PBEsol predicts that TaCu (space group Cmcm) has an electrical resistivity at 300 K of 35 μΩ·cm. r2SCAN-L predicts that MnFe$_{2}$Ni (space group I4/mmm) ((001) in-plane biaxial strain of +2%) has a DOS near E$_{F}$ (about ±0.2 eV) of 0.945 states/eV per atom, a Fermi velocity averaged over the Fermi surface of 2.768 10⁵ m/s, a spin polarization ratio near the Fermi energy of -5.04 % and a largest on-site spin moment of 2.150 Bohr magnetons. HSE06 gives ZrFe$_{4}$Pd (space group F$\bar{4}$3m) (remark: without LO-TO splitting) a highest phonon wavenumber at q = 0 (without LO–TO splitting) of 369 cm^-1. TASK predicts that NaZnSeH (space group R$\bar{3}$m) has a theoretical band gap of 3.9 eV. HSE06 gives WAlO$_{4}$ (space group C2/m) ((010) in-plane biaxial strain of +1%) an a-axis length of 9.187 Å, a cell parameter along the b axis of 5.675 Å, a lattice parameter c of 4.598 Å, a ρ of 7.621 g/cm3, a ⟨d$_{NN}$⟩ of 1.912 Å and a smallest first-neighbour distance of tungsten of 1.913 Å. In experiments on WAlO4 (C2/m), a = 9.069, b = 5.705, c = 4.541 Å (X-ray diffraction, on the paper's own axes). In experiments on unstrained WAlO4 (C2/m), the density is 7.69 g/cm³ (single crystal). r2SCAN predicts that Hg$_{3}$Te$_{2}$F$_{2}$ (space group I2$_{1}$3) has a ρ of 8.238 g/cm3, a ⟨d$_{NN}$⟩ of 2.628 Å, an a-axis length of 8.969 Å and a ⟨d⟩ from the F site to its 3 NNs of 2.606 Å. PET-OMat-S (machine-learned potential) gives Mg$_{2}$Hg$_{2}$RhNi (space group C2) an arithmetic mean of the Voigt and Reuss shear moduli of 38.36 GPa, a modulus of elasticity (Hill average) of 98.84 GPa, a Γ-point frequency of the computational cell's topmost phonon branch of 299.4 cm^-1, an excess enthalpy over a mechanical mixture of I422 Mg$_{4}$RhNi and I422 Hg$_{4}$RhNi of -78.22 meV atom⁻¹, a Poisson's ratio (Voigt–Reuss–Hill average) of 0.288 and a polycrystalline longitudinal elastic wave velocity v$_{l}$ of 3.906 km/s. vdW-DF2 gives Mg$_{2}$LaZn$_{2}$ (space group I4/mmm) ((110) in-plane biaxial strain of -2%) (remark: doubtful: the differences between the cells may be largely numerical noise or rounding; without LO-TO splitting) a highest phonon wavenumber at q = 0 (without LO–TO splitting) of 289 cm^-1. LDA gives Sn$_{3}$GeS$_{2}$Se$_{6}$ (space group P3m1) (remark: doubtful: it includes the strain energy of another functional's geometry) a formation energy of -0.3 eV/atom. vdW-DF3-opt1 gives BaMgAsBr (space group P4/nmm) a lowest Γ-point phonon frequency excluding acoustic modes (imaginary reported as negative) of 51.42 cm^-1. HSE06 gives PdAuNiSn$_{2}$ (space group P3m1) a formation energy of -0.3 eV/atom. revTPSS predicts that SrCaPt3Zn (space group R3m) has a DOS near E$_{F}$ (about ±0.2 eV) of 0.292 states/eV per atom. HSE12s gives Ga$_{4}$As$_{2}$BiP (space group I$\bar{4}$) ((110) in-plane biaxial strain of +0.8%) a theoretical band gap of 0.6 eV. r2SCAN+rVV10 predicts that MgScNi (space group I4mm) has a formation energy of -0.2 eV/atom. r2SCAN gives Ag$_{6}$TeSe$_{6}$ (space group R$\bar{3}$m) a formation energy of 0.0 eV/atom. r2SCAN gives AuCd$_{5}$ (space group P$\bar{6}$2m) (in the unit cell of AuAg$_{5}$) an electrical resistivity at 300 K of 4 μΩ·cm.